Formula & Space group & Case & measured & Functional & Remark & Result \\
\hline
Pd₄Au₃ & - & (001)-oriented film, about 10 Å thick ({110} on the underlying cubic axes), with Pt for the outermost Pd & - & PBEsol & - & work function φ 5.31 eV \\
CaMn₂NAs & Cmcm & neutral point defect Mn_As, 30-atom cell & - & optB88-vdW+U & - & total spin moment ms of the cell 6.002 μB; largest local magnetic moment (spin contribution) 4.284 μB \\
La₂Co₃RuGe₄ & P4̄m2 & neutral point defect V_Co (site 2 of 3), 30-atom cell, from the pure elements & - & r²SCAN & - & formation enthalpy 0.71 eV \\
Sc₂TiGa₉ & P4/mmm & point defect Al_Ga (site 4 of 4), 1 in 18 & - & r²SCAN & - & a-axis lattice constant 4.028 angstrom; c-axis length 12.10 angstrom; ⟨d⟩ from the doped site to its 12 NNs 2.840 angstrom; volumetric strain based on volume per atom -0.118 % \\
InAl₆P₇ & I4̄m2 & neutral point defect V_P (site 3 of 4), 28-atom cell, from the pure elements & - & AM05 & doubtful: it includes the strain energy of another functional's geometry & formation enthalpy 3.95 eV \\
Si₂CGe(010) slab & Cm & 10.0 Å film & - & PET-MAD-S 1.6 (machine-learned potential) & - & surface formation energy 1.24 J m⁻² \\
In₂AsSb & Pmc2₁ & neutral point defect Oᵢ, 32-atom cell, from the pure elements & - & r²SCAN & - & formation enthalpy -1.07 eV \\
TaPtSi & Pnma & - & - & PET-OMAD-S (machine-learned potential) & - & volume per atom 14.9 Å³ per atom \\
In₇As₅Sb₂ & I4̄m2 & neutral point defect As_Sb, 28-atom cell, from the pure elements & - & PBEsol & - & formation enthalpy -0.30 eV \\
beta-CuCNS & P6₃mc & - & band gap 3.6 eV & HSE06 & - & calculated largest energy gap near the Fermi level 3.250 eV; calculated energy separation between the highest filled and lowest empty states 3.250 eV \\
Fe₆ZnGe & P4/mmm & - & - & r²SCAN & - & a-axis lattice constant 3.640 angstrom; c-axis length 7.259 angstrom; density ρ 8.168 g cm⁻³; mean nearest-neighbour distance 2.568 angstrom; Zn–neighbour distance averaged over the 12 closest atoms 2.569 angstrom \\
U₂SbN₂ & I4/mmm & - & - & HSE06 & - & calculated bandgap energy 0.00 eV \\